DFT results

titanium disulfide in P42/mnm; GFN1-xTB (tight binding) (remark: doubtful: it relaxed to a cell whose proportions differ from the given one's by over 8%; without LO-TO splitting); highest-frequency Γ mode without LO–TO splitting: 376 cm⁻¹
Bi2Ni in C2/m, at 1 GPa; PBEsol (remark: without LO-TO splitting); highest-frequency Γ mode without LO–TO splitting: 220 cm⁻¹
Zr3S3Se2Te in R3; r2SCAN+D3(BJ) (remark: without LO-TO splitting); highest-frequency Γ mode without LO–TO splitting: 306 cm⁻¹
NbCr2C2N in Amm2, on the lattice of NbW2C2N; PBEsol (remark: without LO-TO splitting); highest-frequency Γ mode without LO–TO splitting: 556 cm⁻¹
AlBN2 in Pm, at 10 GPa; r2SCAN+rVV10 (remark: without LO-TO splitting); highest-frequency Γ mode without LO–TO splitting: 984 cm⁻¹
Ru2Ti in Fd-3m, on the lattice of TiCo2; WC (remark: without LO-TO splitting); highest-frequency Γ mode without LO–TO splitting: 555 cm⁻¹
BGa2InP4 in R3m, +1% biaxial strain in the (0001) plane; GFN1-xTB (tight binding) (remark: without LO-TO splitting); highest-frequency Γ mode without LO–TO splitting: 646 cm⁻¹
dihafnium sulfide in P63/mmc, +2.4% uniaxial strain along [11-20]; AM05 (remark: without LO-TO splitting); highest-frequency Γ mode without LO–TO splitting: 324 cm⁻¹
boron subphosphide in R-3m, at 5 GPa; PBEsol (remark: without LO-TO splitting); highest-frequency Γ mode without LO–TO splitting: 1090 cm⁻¹
tetragonal CsN3 in I4/mcm; r2SCAN+D3(BJ)-ATM (remark: without LO-TO splitting); highest-frequency Γ mode without LO–TO splitting: 2091 cm⁻¹; vs experimental value: highest zone-centre phonon 2022 cm⁻¹ (azide antisymmetric stretch (nu3), infrared active)
nitrogen in P63/mmc; MACE-MPA-0+D3(BJ) (machine-learned potential) (remark: without LO-TO splitting); highest-frequency Γ mode without LO–TO splitting: 2417 cm⁻¹; vs experimental value: N2 (Pa-3): highest zone-centre phonon 2328 cm⁻¹ (Raman)
Cd3Hg3Se5Te in P3m1; Stillinger-Weber (force field) (remark: without LO-TO splitting); highest-frequency Γ mode without LO–TO splitting: 251 cm⁻¹
In5Sr in P6/mmm; HSE06 (remark: without LO-TO splitting); highest-frequency Γ mode without LO–TO splitting: 128 cm⁻¹
dipotassium ditelluride in P63/mmc; HSE06 (remark: without LO-TO splitting); highest-frequency Γ mode without LO–TO splitting: 183 cm⁻¹
Y2Au3Si in R-3m; PET-OMat-S (machine-learned potential) (remark: without LO-TO splitting); highest-frequency Γ mode without LO–TO splitting: 224 cm⁻¹
AlGaO4Zn in R3m; PBEsol (remark: without LO-TO splitting); highest-frequency Γ mode without LO–TO splitting: 731 cm⁻¹